orthorhombic La₃AlSe₆ in Cmc2₁; HSE06; calculated least direct gap: 2.60 eV; calculated band gap with spin-orbit coupling: 2.58 eV
rhombohedral ordered Mg₀.₅Cd₀.₅S in R3m; HSE06; calculated least direct gap: 2.95 eV; calculated band gap with spin-orbit coupling: 2.94 eV
triclinic C₁₄H₁₆ in P1̄; HSE06; calculated least direct gap: 5.44 eV; calculated band gap with spin-orbit coupling: 5.38 eV
orthorhombic Rb₂NaAlSb₂ in Ibam; HSE06; calculated least direct gap: 1.88 eV; calculated band gap with spin-orbit coupling: 1.60 eV; calculated least direct gap with spin-orbit coupling: 1.82 eV
tetragonal CdAs₂ in P4₁2₁2; HSE06; calculated least direct gap: 1.55 eV; calculated band gap with spin-orbit coupling: 1.51 eV; vs measured: CdAs2 (tetragonal, I4122): band gap = 1.0 eV
trigonal SrInAs in P3m1; r²SCAN+rVV10; calculated least direct gap: 0.74 eV
C12H10Cl2N2S2 in Cc; HSE06; calculated least direct gap: 3.41 eV; calculated band gap with spin-orbit coupling: 3.38 eV
triclinic Rb₂In₂(Te₄O₁₀)(TeO₃)₂ in P1̄; HSE06; calculated least direct gap: 4.39 eV; calculated band gap with spin-orbit coupling: 4.29 eV; calculated least direct gap with spin-orbit coupling: 4.37 eV
tetragonal Sr₂CoO₂Cl₂ in I4/mmm; HSE06; calculated least direct gap: 4.22 eV
monoclinic RbBa₂VF₈ in P2/m; HSE06; calculated least direct gap: 3.70 eV
monoclinic CsNbS₆ in Cc; HSE06; calculated least direct gap: 2.74 eV; calculated band gap with spin-orbit coupling: 2.65 eV
trigonal BaZn₂F₆ in P3̄1m; HSE06; calculated least direct gap: 7.31 eV; calculated band gap with spin-orbit coupling: 7.12 eV
monoclinic Rb₃Ca₂UTe₆ in C2/m; HSE06; calculated least direct gap: 1.62 eV
orthorhombic Ca₇TiN₆ in Ibam; HSE06; calculated least direct gap: 2.51 eV; calculated band gap with spin-orbit coupling: 2.19 eV
beta-Cu2V2O7 in C2/c; HSE06; calculated least direct gap: 3.70 eV
tetragonal Ca₄MnO₅ in I4/m; HSE06; calculated least direct gap: 4.44 eV
rhombohedral K₃PtIn₃O₈ in R3̄m; HSE06; calculated least direct gap: 3.72 eV; calculated band gap with spin-orbit coupling: 3.47 eV; calculated least direct gap with spin-orbit coupling: 3.57 eV
KBaUO4 in I4mm; HSE06; calculated least direct gap: 3.70 eV
TlFe2S2 in Cmcm; HSE06; calculated least direct gap: 1.30 eV; calculated band gap with spin-orbit coupling: 1.23 eV
monoclinic Zn₃(TeO₃)₂Cl₂ in C2/m; HSE06; calculated least direct gap: 4.09 eV; calculated band gap with spin-orbit coupling: 4.07 eV; calculated least direct gap with spin-orbit coupling: 4.08 eV
orthorhombic LiPb₂BiO₄ in Pmmn; HSE06; calculated least direct gap: 2.68 eV; calculated band gap with spin-orbit coupling: 2.62 eV; calculated least direct gap with spin-orbit coupling: 2.68 eV
monoclinic K₂MoO₂(P₂O₇) in C2/c; HSE06; calculated least direct gap: 4.53 eV; calculated band gap with spin-orbit coupling: 4.52 eV
monoclinic Ba₃Ta₂Se₉ in P2₁/c; HSE06; calculated least direct gap: 1.92 eV; calculated band gap with spin-orbit coupling: 1.89 eV; calculated least direct gap with spin-orbit coupling: 1.89 eV; vs measured: band gap = 1.6 eV (monoclinic Ba3TM2Se9 type, powder, 298 K, UV-vis diffuse reflectance)
hexagonal NpHCl₂ in P6₃/mmc; HSE06; calculated least direct gap: 3.47 eV